Computed values

Calculations on GaCuTeS (Cc) with AM05 yield an atomic volume of 22 Å³ per atom.

Calculations on Zn2HgBeMg2Te6 (C2) with DFT (r2SCAN) yield an atomic volume of 30 Å³ per atom.

Calculations on the potassium rubidium scandium telluride K2RbSc3Te6 (Cm) with DFT (r2SCAN) yield an atomic volume of 33 Å³ per atom.

With r²SCAN+D3(BJ)-ATM, we obtain for Mo2Nb2CN3 (Pm) an atomic volume of 10 Å³ per atom.

With WC, we obtain for InGaSb2P4 (Amm2) an atomic volume of 20 Å³ per atom.

Calculations on the barium zinc silicide BaZn2Si2 (P-3m1) with DFT-PBEsol yield an atomic volume of 23 Å³ per atom.

As measured, BaF2 (Fm-3m) has a volume of 19.86 Å³/atom (diffraction). With DFT (r2SCAN), we obtain for orthorhombic BaF2 an atomic volume of 18 Å³ per atom.

Calculations on Pb2Sn2Se3Te (Cm) with DFT-PBEsol yield an atomic volume of 29 Å³ per atom.

In the lab, WO3 (P21/c) shows a volume of 13.22 Å³/atom (diffraction). Calculations on the tungsten oxide WO3 (Im-3) with DFT (r2SCAN) yield an atomic volume of 13 Å³ per atom.

Calculations on Ga3Cd3As3SeS2 (Cm) with PBE0 yield an atomic volume of 25 Å³ per atom.

Calculations on TeSe2 (C2/m) (+1% uniaxial strain along [001]) with optB86b-vdW (remark: doubtful: it relaxed to a cell whose proportions differ from the given one's by over 8%) yield an atomic volume of 27 Å³ per atom.

Calculations on Y2ZrAs3 (I4/mmm) with DFT (r2SCAN) yield an atomic volume of 23 Å³ per atom.

Calculations on the magnesium yttrium palladium silicide Mg3Y3PdSi2 (P-62m) with DFT (r2SCAN) yield an atomic volume of 21 Å³ per atom.

With HSE03, we obtain for the lanthanum manganese iron germanide LaMnFeGe2 (I-4m2) an atomic volume of 20 Å³ per atom.

With BEEF-vdW, we obtain for the niobium nickel silicide NbNiSi (Imma) an atomic volume of 13 Å³ per atom.

In experiments on unstrained NbSe2 (R3m), the volume is 21.62 Å³/atom (diffraction). With DFT (LDA), we obtain for 3R-NbSe2 (R3m) (-0.5% biaxial strain in the (0001) plane) an atomic volume of 21 Å³ per atom.

Calculations on Y2C3N6 (C2/m) (-3% biaxial strain in the (001) plane) with DFT (LDA) yield an atomic volume of 11 Å³ per atom.

Calculations on Mn2Ge (P63/mmc) (-0.5% biaxial strain in the (0001) plane) with DFT (r2SCAN) yield an atomic volume of 14 Å³ per atom.

With DFT (r2SCAN), we obtain for KBC (P63/mmc) an atomic volume of 12 Å³ per atom.

In experiments on SiP (Cmc21), the volume is 20.64 Å³/atom (293 K, diffraction). With rev-vdW-DF2, we obtain for SiP (R3m) an atomic volume of 20 Å³ per atom.

Calculations on intermetallic Fe5NiGa2 (I4/mmm) with DFT-PBEsol yield an atomic volume of 12 Å³ per atom.

With BEEF-vdW, we obtain for the yttrium vanadium sulfide YVS4 (P-1) (pressure: 3 GPa) an atomic volume of 23 Å³ per atom.

Calculations on the yttrium rhodium copper silicide YRhCuSi2 (I-4m2) with MS2 yield an atomic volume of 16 Å³ per atom.

Calculations on the zinc hafnium oxide Zn2HfO4 (Fd-3m) with DFT (LDA) yield an atomic volume of 11 Å³ per atom.

Calculations on CdMgSi2Sb4 (I-4) with DFT (r2SCAN) yield an atomic volume of 30 Å³ per atom.

With DFT (r2SCAN), we obtain for the zirconium copper silicide ZrCu2Si2 (Fmmm) an atomic volume of 14 Å³ per atom.

Calculations on intermetallic Cu2In (Cmcm) (pressure: 4 GPa) with hybrid DFT (HSE06) yield an atomic volume of 15 Å³ per atom.

With DFT (r2SCAN), we obtain for LaHSe2 (P21/m) an atomic volume of 25 Å³ per atom.

With r²SCAN+SOC, we obtain for Ti2AgCuGa2 (P-6m2) (at 12 GPa) an atomic volume of 14 Å³ per atom.

Experimentally, unstrained Ca3SnO (Pm-3m) has a volume of 22.59 Å³/atom (diffraction). Calculations on antiperovskite Ca3SnO (Pm-3m) (-0.75% biaxial strain in the (111) plane) with hybrid DFT (HSE06) yield an atomic volume of 22 Å³ per atom.

Calculations on GaIn3P3Sb (Pmm2) with hybrid DFT (HSE06) yield an atomic volume of 26 Å³ per atom.

With PET-OMat-S (machine-learned potential), we obtain for SnSi2Ge3 (P3m1) ((0001)-plane biaxial strain: -1.5%) an atomic volume of 24 Å³ per atom.